First-principles data

| crystal | space group | experiment | functional | result |
|---|---|---|---|---|
| SnAuCaSr | #216 | - | r2SCAN meta-GGA | small-sphere absorption in water over the 400–700 nm range 26 μm²/μm³; small-sphere absorption in water over the 700–1350 nm range 8.4 μm²/μm³ |
| BaMg2Ga | Cmcm | - | r2SCAN meta-GGA | interband ε2 at 3 eV 8.5; interband ε2 at 5 eV 3.5 |
| Pd₃Ta₄Te₁₆ | #12 | volume = 26.26 Å³/atom (diffraction) | r2SCAN+rVV10 | mean atomic volume 27.2 Å³ per atom |
| AlZn₂BaSi | #107 | - | r2SCAN meta-GGA | interband ε2 at 0.5 eV 28; interband ε2 at 0.75 eV 31; interband ε2 at 1 eV 19; interband ε2 at 1.25 eV 15; interband ε2 at 1.5 eV 18; interband ε2 at 2 eV 19 |
| SnCo₂LaSb | #129 | - | r2SCAN meta-GGA | number of 5d electrons per lanthanum atom in filled states 2.3; barycentre of the filled part of the La 5d band referenced to the Fermi energy -2.49 eV; number of 4f electrons per lanthanum atom in filled states 0.2; barycentre of the filled part of the La 4f band referenced to the Fermi energy -1.44 eV; number of 3d electrons per cobalt atom in filled states 8.0; barycentre of the filled part of the Co 3d band referenced to the Fermi energy -1.37 eV |
| C₂H₁₈F₆N₈O₂Si | #2 | - | r2SCAN+rVV10 | electron effective mass along a direction 5° from [011̄] 0.69 m_0; electron effective mass along a direction 8° from [011] 0.79 m_0; electron effective mass at 4° from the a axis 1.1 m_0 |
| Pt₂Ba | #191 | - | r2SCAN meta-GGA | calculated bandgap 0.00 eV |
| BiAg₅Se₄ | #71 | - | r2SCAN shifted to the HSE06 gap with spin–orbit coupling | calculated optical absorption onset relative to Eg 0.25 eV; photon energy hν at the 10 per micron onset of direct absorption 1.33 eV; α_direct at λ = 589 nm 39 per μm; theoretical maximum power conversion efficiency of a 0.5 μm thick solar cell from direct absorption 12.2 % |
| Ti4RhPd3 | P4/mmm | - | r2SCAN meta-GGA | compression modulus 173 GPa |
| Cs3V5O14 | P31m | - | r2SCAN with spin–orbit coupling | valence-band spin splitting Δv 0.00 meV; conduction band spin-splitting energy 0.00 meV |
| RhNi₂Te₄ | #2 | - | r2SCAN meta-GGA | free-carrier plasma energy without interband screening 3.05 eV; minimum Drude plasma frequency over polarization directions 2.59 eV; energy of the lowest plasmon mode 18.22 eV; localized surface plasmon resonance quality factor −ε1/ε2 at 633 nm 0.01; percentage of solar radiation absorbed by an opaque slab 46 %; T_lum (film thickness 10 nm) 27 % |
| AgPd₁₄Se | #38 | - | r2SCAN meta-GGA | number of 4d electrons per palladium atom in filled states 9.3; barycentre of the filled part of the Pd 4d band referenced to the Fermi energy -2.44 eV; number of 4d electrons per silver atom in filled states 9.8; barycentre of the filled part of the Ag 4d band referenced to the Fermi energy -4.35 eV; number of 4p electrons per selenium atom in filled states 4.1; barycentre of the filled part of the Se 4p band referenced to the Fermi energy -5.46 eV |
| PuBi₂CaO₈ | #65 | - | r2SCAN meta-GGA | nearest-neighbour bond length d(Pu–O) 2.01 Å; nearest-neighbour bond length d(Bi–O) 2.18 Å; nearest-neighbour bond length d(Ca–O) 2.29 Å |
| YRhGa3Ge | I4mm | - | r2SCAN meta-GGA | nearest-neighbour bond length d(Rh–Ge) 2.35 Å; nearest-neighbour bond length d(Rh–Ga) 2.40 Å; nearest-neighbour bond length d(Y–Ga) 2.99 Å; nearest-neighbour bond length d(Y–Ge) 3.01 Å |
| NiAs-type manganese monoantimonide | - | - | r2SCAN meta-GGA | calculated SOC-corrected band gap 0.00 eV |
| WFeB2 | Pnma | - | r2SCAN meta-GGA | formation enthalpy -0.24 eV per atom |